Calculated properties

HSE06 gives BaSb3 (space group P21/c) (-2.4% biaxial strain in the (001) plane) a volume of 36 Å³/atom. TM gives cesium silver gold selenide (Cs6AgAuSe2) (space group #187) a hole mass (harmonic mean over directions) of 2.293 m_e. r2SCAN+D3(BJ) predicts that C14H4Se12 (space group #2) has a density of 3.601 g/cm³, a mean distance to the nearest neighbour of 1.494 Å, a lattice constant a of 6.444 Å, a lattice constant b of 6.581 Å, a lattice constant c of 12.88 Å and a mean distance from the Se site to its 2 nearest neighbours of 1.901 Å. HSE06 predicts that lead germanide (PbGe3) (space group #115) has a calculated band gap of 0.0 eV. As measured, Sr2ScRuO6 (P21/c) has an ordered moment of 1.97 μB (for Ru, 3 K, neutron powder diffraction). PBEsol gives Sr2ScRuO6 (space group C2/m) (remark: doubtful: differences from other cells or methods may come from unequal k-meshes, smearings or other settings) a largest spin moment on one atom of 1.392 μB. HSE06 gives ordered Rb0.5K2.5P (space group #156) an electron effective mass of 0.17 m_e. PBEsol gives NaGaAsH (space group #186) a lowest optical phonon at the zone centre (negative if imaginary) of 49.24 cm⁻¹, an onset of strong absorption (10 per μm) of 2.416 eV, a reflectance at 589 nm of 30.81 %, a refractive index at 589 nm of 3.440, an extinction coefficient at 589 nm of 0.417 and a refractive index at 193 nm of 1.496. PBEsol predicts that InGaB2As4 (space group #1) (-0.75% biaxial strain in the (001) plane) (remark: doubtful: the gap is so narrow that the bands may be crossed or inverted) has a calculated smallest direct gap of 0.172 eV. r2SCAN predicts that hafnium niobium oxide (Hf3NbO8) (space group #65) (remark: doubtful: a missing or small moment may come from starting with too little spin, or none) has a formation energy of -3.4 eV/atom. rev-vdW-DF2 predicts that vanadium(IV) telluride (space group #160) has a density of states within about 0.2 eV of the Fermi level of 0.491 states/eV per atom, a mean Fermi velocity of 2.422 10⁵ m/s, a spin polarisation near the Fermi level of -48.43 % and a largest spin moment on one atom of 0.845 μB. rVV10 predicts that VPt2SSe5 (space group #156) has a density of states within about 0.2 eV of the Fermi level of 0.408 states/eV per atom, a spin polarisation near the Fermi level of 66.89 %, a shear modulus (Hill average) of 24.18 GPa, a Young's modulus (Hill average) of 62.94 GPa, an elastic constant C11 of 126.7 GPa and an elastic constant C12 of 59.71 GPa. PBEsol predicts that zirconium vanadium nitride (ZrVN2) (space group #156) (-1% biaxial strain in the (0001) plane) has a density of states within about 0.4 eV of the Fermi level of 0.605 states/eV per atom, an energy relative to the unstrained cell of 3.378 meV/atom and a mean in-plane stress, positive in tension of -4.874 GPa.